Simulation summary

r2SCAN+rVV10 gives a random alloy of PtSe0.743S1.257 [P-3m1] a mean nearest-neighbor Pt–Se bond distance of 2.50 Å and a mean nearest-neighbor Pt–S bond distance of 2.40 Å.
r2SCAN+rVV10 with HSE06 band edges predicts that a missing tellurium atom (V_Te) in triclinic TeSe [P1, No. 1] (1a site at x = 0, y = 0, z = 0, growth conditions giving the lowest defect formation energy) (remark: further charges may be stable) has a defect formation energy with EF halfway between the VBM and CBM of 0.76 eV.
r2SCAN with HSE06 band edges predicts that lithium-site iron (Fe_Li) in trigonal SmLi3Sb2 [P-3m1, No. 164] (defect at 2d (1/3, 2/3, 0.15), optimal synthesis conditions for its formation) (remark: further charges may be stable) has a defect formation energy with EF halfway between the VBM and CBM of 0.93 eV.
r²SCAN predicts that the dilute limit of Ga doping in full-Heusler AlMnCo2 (remark: it replaces Al; with a chemical potential of -1.0 eV for the replaced atom) has a solution energy relative to the elemental solute of -0.47 eV.
r²SCAN gives a (001)-oriented monoclinic CrBa2O5 surface [C2/m, No. 12] (top layer O, then CrO) an outward displacement of the outermost O atoms relative to the slab centre of -0.31 Å.
r²SCAN gives a (100)-oriented cubic perovskite TiSrO3 surface (top layer TiO2, then SrO, from the bulk band edges) an E_vac − E_VBM of 6.52 eV. In experiments on TiSrO3 (cubic perovskite, Pm-3m), the ionisation energy is 7.5 eV ((001) face, photoelectron spectroscopy).
r2SCAN+rVV10 with HSE06 band edges predicts that germanium-site ytterbium (Yb_Ge) in tetragonal GeS2 [P4_2/nmc, No. 137] (remark: further charges may be stable) has a zero-phonon line energy E_ZPL for capture of an electron by the defect with charge 0 of 1.54 eV, a lattice relaxation energy for electron capture by the 0 charge state of 0.19 eV, an average vibrational quantum for electron capture by a centre of charge 0 of 27 meV, a lower limit on the Huang–Rhys factor for electron capture by a center of charge 0 of 7.2, a classical electron capture barrier ΔEb (initial charge 0) of 2.35 eV and a free-to-bound emission peak (radiative electron capture, initial q = 0) of 1.35 eV.
r²SCAN gives a (001)-oriented tetragonal SnZnAu2Sr surface [I-4m2, No. 119] (top layer ZnSn, then Au and, on the other side, top layer Au, then Sr) a mean specific surface energy of 0.95 J/m2 and an average isotropic surface stress (positive = tensile) of 1.2 N/m.
r2SCAN+rVV10 with HSE06 band edges predicts that Br vacancy in K8At5Br3 [R-3m] (in the growth that favours it most) (remark: further charges may be stable) has a defect formation energy with EF halfway between the VBM and CBM of -0.67 eV.
r²SCAN gives the (100) surface of Ba3Zr2O7 [I4/mmm] (ending in Ba3Zr2O7 over Ba3Zr2O7) a surface energy σ of 1.05 J/m2.
r2SCAN with HSE06 band edges predicts that phosphorus on the sulfur site (P_S) in tetragonal In2CuPS2 [I-4m2, No. 119] (remark: further charges may be stable) has a number of unpaired electrons (q = 0) of 1 and a number of unpaired electrons (q = -1) of 0.00.
r2SCAN+U predicts that a neutral missing cobalt atom (V_Co) in hexagonal CoO (Co-rich) has an E_form of 3.31 eV.
r2SCAN+rVV10 gives the (100) surface of Ag2InSbS4 [Pmn21] (ending in Ag over S, from the bulk band edges) an electron affinity (EA) of 5.34 eV.
r²SCAN gives carbon on the silicon site paired with carbon-site nitrogen (C_Si–N_C) in 3C-SiC [F-43m, No. 216] a (+1/0) level relative to the valence band maximum of 1.32 eV.
r²SCAN predicts that the (110) surface of B2 RhAl [Pm-3m] (ending in RhAl over RhAl) has a tensile surface stress τ averaged over in-plane directions of 3.6 N/m.
HSE06 predicts that a (11-22)-oriented trigonal TaRuSrO6 surface [P312, No. 149] (top layer O, then SrRuTaO4, from the bulk band edges) has an E_vac − E_VBM of 7.43 eV.